At the HSE06 level, the (11-20) surface of SiGe (P3m1) (5.9 Å film, hydrogen-capped) shows a valence band maximum below the vacuum level of 5.16 eV.
According to r2SCAN+D3(BJ), a substitutional S impurity at the Te site (S_{Te}) in HfZrSe3Te (P3m1) (site fraction 1/4) (remark: doubtful: the average over energy may be far from the value at the Fermi level itself, and can even change the other way) has a density of states N(E) averaged over approximately EF ± 0.4 eV of 0.114 states/eV per atom.
At the r2SCAN level, the rutile SnO2 (100) surface (d_slab = 12.1 Å) shows a theoretical bandgap of 2.08 eV. When SnO2 (P42/mnm) is measured, the band gap is 3.5 eV (n-type electrode).
According to PBEsol, the (100) surface of PdNi4 (C2/m) (10.8 Å film) has a density of states N(E) averaged over approximately EF ± 0.2 eV of 1.692 states/eV per atom, an electron spin polarization in an energy window around EF of -78.01 % and a maximum site-projected spin moment of 0.769 μ_B.
At the HSE06@PBE level, the HfSiC2 (11-20) surface (P3m1) (d_slab = 10.1 Å) shows a theoretical bandgap of 2.04 eV.
At the HSE06@PBE level, In2O3 (C2/m) shows a theoretical bandgap of 2.45 eV. When In2O3 (cubic, Ia-3) is measured, the band gap is 2.6 eV (indirect, forbidden).
According to LDA, the Pb2SeTe (11-20) surface (R-3m) (d_slab = 9.0 Å) has a theoretical minimum direct energy gap of 0.977 eV. Experiment gives bulk PbSe0.5Te0.5 (alloy, Fm-3m) a band gap of 0.3 eV (300 K, optical gap).
According to PBEsol, Mg2CdZnO4 (P4mm) has a ΔEf of -1.95 eV/atom.
At the r2SCAN+D4 level, B6P5N (P31m) shows an average electron effective mass of 0.32 m₀.
According to PBE+D3(BJ), AgSiF6 (P-1) has a ΔEf of -2.31 eV/atom.
According to r2SCAN, In5P2As3 (R3m) (remark: doubtful: it includes the strain energy of another functional's geometry) has a ΔEf of -0.38 eV/atom.
At the HSE06 level, the PbMgSeTe (11-20) surface (R3m) (d_slab = 8.5 Å) shows a valence band maximum below the vacuum level of 5.53 eV.
At the PBEsol level, a (100) slab of TiGeSb (around 7 angstroms thick, outermost antimony swapped out for tin) shows a vacuum work function of 4.20 eV.
According to PBE, a neutral vacant Fe site (Va_{Fe}) in NiFe (R-3m) (Ni-rich limit, 32-atom supercell) has a defect formation enthalpy ΔHf of 1.73 eV.
According to PBE, an isolated sheet of IrAsI (P3m1) (layer count 3) (remark: doubtful) has a vacuum work function of 4.37 eV.
At the PBE level, Zn substituting for Ga (site 2 of 4) in Ga4B2P5Sb (P3m1) (1 in 16) shows a cell length a of 3.728 Å, a c-axis lattice parameter of 18.79 Å, an avg. dopant–NN distance (4 neighbors) of 2.307 Å and a relative change in volume per atom of -0.205 %.
According to PBE0@PBE, an isolated sheet of InGaSeTe (remark: doubtful) has an electron affinity (EA) of 3.99 eV.
According to GFN1-xTB (tight binding), a neutral vacant Si site (Va_{Si}) in Ge3Si (R-3m) (32 atoms/cell) has a theoretical energy separation between the highest filled and lowest empty states of 0.000 eV.
According to LDA, SnSi4C5 (I-4) has a theoretical largest gap near EF of 1.613 eV and a theoretical energy separation between the highest filled and lowest empty states of 1.613 eV.
According to PBE, an isolated sheet of GaSe has an electron affinity (EA) of 4.01 eV.
At the PBEsol level, BaSrTi2O6 (Fm-3m) shows a mean atomic volume of 12.4 Å^3/atom.
According to r2SCAN, PdPtSn8 (C222) (remark: doubtful) has a density of states N(E) averaged over approximately EF ± 0.4 eV of 0.390 states/eV per atom.
According to PBE, the (110) surface of zinc-blende GaP (F-43m) (11.7 Å film) has a valence band maximum below the vacuum level of 5.32 eV. As measured, it has an ionisation energy of 6.01 eV ((110) face).
According to PBEsol, the C49 HfSi2 (001) surface (Cmcm) (d_slab = 7.3 Å) (remark: doubtful) has a density of states N(E) averaged over approximately EF ± 0.2 eV of 0.354 states/eV per atom.